Simulation summary

PET-OMat-S (machine-learned potential) run on trigonal TiZrV₂N₄ [P3m1] finished: G_Hill = 78.24 GPa, E_Hill = 208.8 GPa, elastic stiffness c11 = 309.9 GPa, elastic stiffness c12 = 223.3 GPa, elastic stiffness c13 = 102.0 GPa, elastic stiffness c33 = 416.9 GPa
SevenNet-l3i5+D3(BJ) (machine-learned potential) run on Sr2HFCl2 [P-4m2] finished: G_Hill = 22.30 GPa, E_Hill = 57.46 GPa, elastic stiffness c11 = 78.94 GPa, elastic stiffness c12 = 27.58 GPa, elastic stiffness c13 = 33.32 GPa, elastic stiffness c33 = 62.26 GPa
MACE-MPA-0 (machine-learned potential) run on tetragonal Nb₃MoRu₂ [P4/mmm] finished: G_Hill = 66.41 GPa, E_Hill = 181.5 GPa, elastic stiffness c11 = 323.2 GPa, elastic stiffness c12 = 196.7 GPa, elastic stiffness c13 = 166.4 GPa, elastic stiffness c33 = 336.5 GPa
PET-OMat-S+D3(BJ) (machine-learned potential) run on MgZnSe2 [Pmn21] finished: G_Hill = 19.03 GPa, E_Hill = 49.25 GPa, isotropic Poisson ratio (VRH) = 0.294, polycrystalline longitudinal sound velocity = 3.932 km/s, S-wave velocity of the polycrystalline material = 2.123 km/s, Debye temperature from elastic wave velocities = 243.4 K
DFT-HSE06 run on LaFe2Si [R-3m] (remark: doubtful) finished: G_Hill = 26.24 GPa, E_Hill = 70.43 GPa, elastic stiffness c11 = 172.4 GPa, elastic stiffness c12 = 54.12 GPa, elastic stiffness c13 = 34.17 GPa, elastic stiffness c33 = 104.4 GPa
PET-OMAD-S (machine-learned potential) run on Cd5SSe2Te2 [R3m] finished: G_Hill = 26.29 GPa, E_Hill = 69.12 GPa, elastic stiffness c11 = 92.95 GPa, elastic stiffness c12 = 42.97 GPa, elastic stiffness c13 = 48.53 GPa, elastic stiffness c33 = 93.19 GPa
DFT-PBEsol run on orthorhombic GaN [Cmc2₁] finished: G_Hill = 108.2 GPa, E_Hill = 272.4 GPa, elastic stiffness c11 = 345.5 GPa, elastic stiffness c12 = 127.4 GPa, elastic stiffness c13 = 91.47 GPa, elastic stiffness c33 = 383.9 GPa [observed: GaN (P63mc): shear modulus = 123 GPa (isotropic average of measured elastic constants), Young's modulus = 295 GPa (nanoindentation)]
PET-OMat-S (machine-learned potential) run on cubic MgRh₂ [Fd3̄m] finished: G_Hill = 64.27 GPa, E_Hill = 169.5 GPa, elastic stiffness c11 = 213.6 GPa, elastic stiffness c12 = 127.3 GPa, elastic stiffness c44 = 83.93 GPa, isotropic Poisson ratio (VRH) = 0.319